| compound | symmetry | case | expt. | method | remark | result |
|---|---|---|---|---|---|---|
| h-boron nitride | No. 194 | under biaxial strain of -4.5% in the (0001) plane | - | r²SCAN+rVV10 | - | strain energy per atom 143.5 meV atom⁻¹; avg. in-plane stress (+ = tension) -64.10 GPa |
| aluminum (Al) | No. 225 | - | - | GGA-PBEsol | doubtful | average Fermi velocity 14.16 10⁵ m/s |
| zinc-blende germanium carbide | - | - | - | LAK | - | computed minimum vertical band gap 4.308 eV |
| MgLa2TiO6 | R-3 | - | - | HSE | - | computed Eg 4.9 eV |
| Ga₃AlN₂P₂ | No. 35 | - | - | MACE-MPA-0 (machine-learned potential) | - | E_form -0.4 eV/atom |
| MgCdGa₄O₈ | No. 216 | under uniaxial strain of -2% in the [110] direction | - | GGA-PBEsol | doubtful | harmonic average of the effective mass of holes over crystal directions 1.033 m_0 |
| Janus PtSSe | No. 156 | under biaxial strain of +1.6% in the (0001) plane | - | PBE+D3(BJ) | doubtful | average DOS within approximately ±0.2 eV of the Fermi level 0.156 states/eV per atom |
| Dy2Ni3Ga9 | Cmcm | - | - | GGA-PBE | 4f levels left out | computed band gap on the k-point mesh, which may exceed the true gap (0 if below 0.1 eV) 0.00 eV |
| CuAu-ordered Ga₂AsSb | - | under biaxial strain of -2.4% in the (001) plane | - | DFT-LDA | - | cell volume per atom 24 Å^3/atom |
| Ge₂SSe | No. 129 | - | Ge2SSe (alloy, Pnma): band gap 1.38 eV (polarised absorption and photoreflectance) | HSE06@PBE | - | computed Eg 1.0 eV |
| Hf₃ZrO₈ | No. 38 | applied [010]–[100] shear of +2.25% | - | HSE06@PBE | - | computed minimum vertical band gap 6.348 eV |
| GeSn₂N₄ | No. 11 | - | - | B3LYP | - | computed Eg 2.2 eV |
| SrPbTi₂O₆ | No. 44 | under uniaxial strain of -1.5% in the [001] direction | - | r²SCAN | - | cell volume per atom 12 Å^3/atom |
| CsRb₃F₂Br₂ | No. 139 | - | - | GGA-PBE | - | computed minimum vertical band gap 4.140 eV |
| Ti2MoN3 | P-3m1 | - | - | r²SCAN | - | average DOS within approximately ±0.2 eV of the Fermi level 0.488 states/eV per atom |
| NiCu₇In₄ | No. 164 | - | - | SCAN | doubtful: it includes the strain energy of another functional's geometry | E_form 0.0 eV/atom |
| LiAlW₂O₈ | No. 3 | under biaxial strain of -1.5% in the (100) plane | - | GGA-PBE | - | first-shell O bond distance (max.) 2.074 Å; relative change in the (100) interplanar spacing 1.096 % |
| C49 TiSi2 | Cmcm | - | TiSi2 (Fddd): volume 14.14 Å³/atom (diffraction) | PET-OMat-S (machine-learned potential) | - | cell volume per atom 14 Å^3/atom |
| WMoSSe₃ | No. 156 | under biaxial strain of -3% in the (0001) plane | - | GFN1-xTB (tight binding) | - | computed Eg 0.7 eV |
| NbReS3Se | P3m1 | - | - | r²SCAN | - | average DOS within approximately ±0.2 eV of the Fermi level 0.739 states/eV per atom |
| niobium pentoxide (Nb₂O₅) | No. 139 | - | Nb2O5 (α, P2/m): formation enthalpy -1902 kJ/mol (298 K) | GGA-PBE | - | E_form -2.5 eV/atom |
| rhombohedral perovskite lanthanum aluminate | - | - | - | MACE-MPA-0 (machine-learned potential) | without LO-TO splitting | highest-frequency Γ mode without LO–TO splitting 716 cm-1 |
| cadmium fluoride (CdF₂) | No. 136 | under biaxial strain of +2.4% in the (001) plane | unstrained CdF2 (Fm-3m): electron mass 0.4 m_e | GGA-PBEsol | - | electron effective mass m* 0.43 m_0 |
| Cr2Tl | I4/mmm | +1.5% uniaxial strain along [001], other dimensions held | - | GGA-PBE | - | average DOS within approximately ±0.2 eV of the Fermi level 0.995 states/eV per atom; average Fermi velocity 2.864 10⁵ m/s; strain energy per atom 1.491 meV atom⁻¹; σ_uniaxial (tensile > 0) 2.032 GPa |